InBAl2P4 (Pm), on the lattice of InBAl2As4; DFT-r2SCAN; computed minimum vertical band gap: 1.176 eV
GeZn2O3 (P63mc); DFT-PBEsol; computed minimum vertical band gap: 0.992 eV
In2GaAlO6 (Cm); HSE06@PBE; computed minimum vertical band gap: 3.034 eV
Al2NP (P-6m2); B3PW91; computed minimum vertical band gap: 1.886 eV
ZrHfO4 (P-4m2), (001) biaxial strain, ε = -2.25%; GW (G0W0 from PBE); computed minimum vertical band gap: 6.084 eV
SiGe9 (Imm2); HSEsol; computed minimum vertical band gap: 0.546 eV
ZrAl2Ba3O8 (Cm); PBE+U; computed minimum vertical band gap: 3.092 eV
GeSb2Se2Te2, 2D sheet; DFT (LDA); computed minimum vertical band gap: 0.731 eV
Cd2SSe (Pmn21), strained +3.6% in shear between [100] and [010]; PBE0; computed minimum vertical band gap: 2.395 eV
ZrSiC2 (P63mc); HSE06@PBE; computed minimum vertical band gap: 1.701 eV
BaPbZrHfO6 (Pmmm); DFT-HSE06; computed minimum vertical band gap: 5.202 eV
Ti2SnHfO8 (P2); r2SCAN0; computed minimum vertical band gap: 5.885 eV
LaOI (P4/nmm); HSE06@PBE; computed minimum vertical band gap: 5.128 eV [measured: band gap 4.82 eV (powder, diffuse reflectance)]
beta-Li3PO4, (100) biaxial strain, ε = -1.5%; TPSS; computed minimum vertical band gap: 6.364 eV [measured: unstrained Li3PO4 (Pnma): optical gap 8.37 eV (single crystal, 78 K, optical absorption edge at K = 100 cm-1)]
MgZn2O3 (Cm), +3.6% biaxial strain in the (100) plane, other dimensions held; DFT (LDA); computed minimum vertical band gap: 1.343 eV [measured: MgZn2O3 (alloy, P63mc): band gap 3.99 eV (film, optical transmission)]
ZnSe, (001) biaxial strain, ε = -1.5%; HSE06@PBE; computed minimum vertical band gap: 2.404 eV [measured: unstrained ZnSe (F-43m): band gap 2.67 eV (300 K, direct)]
Ga3InN4 (P63mc), strained +2.25% in shear between [1-100] and [0001]; DFT (LDA); computed minimum vertical band gap: 1.146 eV [measured: Ga3InN4 (alloy, P63mc): band gap 2.55 eV (film, 105 nm, 295 K, optical transmission)]
SnSe, 2D sheet, biaxial in-plane strain ε = +1%; HSE06@PBE; computed minimum vertical band gap: 1.451 eV
Pb2ZrTiO6 (P4mm), -2% biaxial strain in the (001) plane; revPBE; computed minimum vertical band gap: 2.882 eV
chalcopyrite AlAgS2 (I-42d), lattice fixed to that of AgGaS2; TPSS; computed minimum vertical band gap: 2.111 eV [measured: unstrained AlAgS2 (I-42d): band gap 3.13 eV (single crystal, room-temperature gap)]
AlInCd3O6 (R3m), external pressure of 10 GPa; DFT-r2SCAN; computed minimum vertical band gap: 0.527 eV
CuAuRb6O2 (P-6m2), lattice fixed to that of Cs6AuCuO2; r2SCAN0; computed minimum vertical band gap: 2.927 eV
BiSbSe3, sheet, +1.5% biaxial strain in its plane; PBE0@PBE; computed minimum vertical band gap: 2.002 eV
cubic AlLaO3, -2% [001] uniaxial strain; PBE+D3; computed minimum vertical band gap: 3.422 eV [measured: unstrained AlLaO3 (perovskite, R-3c): band gap 5.6 eV]